Computed values

AsHSr₂ (P4/mmm, no. 123) / DFT (PBEsol) / cell volume per atom: 25.5 Å³/atom
tetragonal PSn / DFT (PBE) / cell volume per atom: 22.6 Å³/atom
HgLiMgPd (F4̄3m, no. 216) / optB86b-vdW / cell volume per atom: 16.9 Å³/atom
Al₃As₂Sb (P3m1, no. 156) / PET-MAD-S 1.6 (machine-learned potential) / cell volume per atom: 25.0 Å³/atom
rocksalt SSn (Fm3̄m, no. 225) / DFT (r2SCAN) / cell volume per atom: 24.5 Å³/atom [experiment: volume = 24.39 Å³/atom (diffraction)]
PbSi2N4 (P21/m) / GFN1-xTB (tight binding) / cell volume per atom: 13.7 Å³/atom
ordered Sc₀.₅Al₀.₅N (R3̄m, no. 166) / DFT (r2SCAN) / cell volume per atom: 9.8 Å³/atom
trigonal Se (P3₂21, no. 154), -1.2% biaxial strain in the (0001) plane / optB88-vdW / cell volume per atom: 26.5 Å³/atom [experiment: unstrained Se (P3121): volume = 26.10 Å³/atom (diffraction)]
Ge₂PbSi (P4̄m2, no. 115) / DFT (r2SCAN) / cell volume per atom: 26.0 Å³/atom
BaSnZr2O6 (Pmm2) / DFT (PBEsol) / cell volume per atom: 14.5 Å³/atom
AsI₃ (P3̄1m, no. 162) / PBE+D3(BJ) / cell volume per atom: 36.6 Å³/atom [experiment: AsI3 (R-3): volume = 40.19 Å³/atom (diffraction)]
CsCl-type AgLi / DFT (PBEsol) / cell volume per atom: 15.0 Å³/atom [experiment: volume = 15.90 Å³/atom (diffraction)]
ordered Ga₀.₅Al₁.₅S₃ (Cm, no. 8) / DFT (r2SCAN) / cell volume per atom: 18.9 Å³/atom
C₂GeMn₆Zn (P4/mmm, no. 123), +1.5% uniaxial strain along [001] / DFT (LDA) / cell volume per atom: 10.4 Å³/atom
GeO₈SiZr₂ (I4̄, no. 82), +1% biaxial strain in the (100) plane / DFT (PBE) / cell volume per atom: 10.5 Å³/atom
ordered MoS₀.₇₅Te₁.₂₅ (Cm, no. 8) / rev-vdW-DF2 / cell volume per atom: 22.6 Å³/atom
CdSnO2 (P21/m) / PBE+D3(BJ) / cell volume per atom: 17.2 Å³/atom
As₈Ge₃K₄Na₄Si (C2, no. 5), -3.6% biaxial strain in the (001) plane / PET-OMat-S (machine-learned potential) / cell volume per atom: 28.0 Å³/atom
LiCuTa2O6 (R3) / DFT (PBEsol) / cell volume per atom: 10.7 Å³/atom
Ca₂CdNiO₆ (P4/mmm, no. 123) / DFT (PBEsol) / cell volume per atom: 12.3 Å³/atom
ordered Zr₀.₅Ti₀.₅N (P4/mmm, no. 123), -0.5% uniaxial strain along [001] / DFT (PBEsol) / cell volume per atom: 10.6 Å³/atom
C₃HfVW (P3m1, no. 156) / PET-OMat-S (machine-learned potential) / cell volume per atom: 10.6 Å³/atom
TiW (Cmmm, no. 65) / EAM (force field) / cell volume per atom: 16.8 Å³/atom
N₃NbTi₂ (I4/mmm, no. 139), +1.5% biaxial strain in the (001) plane / DFT (LDA) / cell volume per atom: 9.8 Å³/atom